First-principles data

Si-I was studied in GFN1-xTB (tight binding), where its atomic volume equals 22.0 Å^3/atom. In the lab, it shows a volume of 20.02 Å³/atom (diffraction). The (010) face of Cd₄S₂SeTe (Cm) (t_film = 10.7 Å) was studied in r²SCAN, where its ionization potential equals 5.88 eV. Within rSCAN, a Ge substitutional on Ga (Ge_Ga) in β-HGaO₂ (Pmn2₁) (substituted fraction x = 1/8) is found to have a calculated maximum gap around the Fermi energy of 3.049 eV and a calculated occupied-unoccupied gap of 0.000 eV. Experiment gives HGaO2 (Pnma) a band gap of 4.9 eV (nanostructure, UV-vis absorption). Within GGA-PBEsol, the (100) surface of CaMnFeP2 (I-4m2) (5.7 Å film) (remark: doubtful) is found to have a surface energy of 2.13 J/m^2.